formula  symmetry  case  theory  result  experiment
Pt₂YGe₂  P4/nmm, No. 129  -  r2SCAN+rVV10  theoretical band-gap energy 0.00 eV  -
hexagonal yttria  P-3m1, No. 164  under uniaxial strain of -1% in the [11-20] direction  DFT (r2SCAN)  atomic volume 13.5 Å³ per atom  unstrained Y2O3 (Ia-3): volume = 14.87 Å³/atom (diffraction)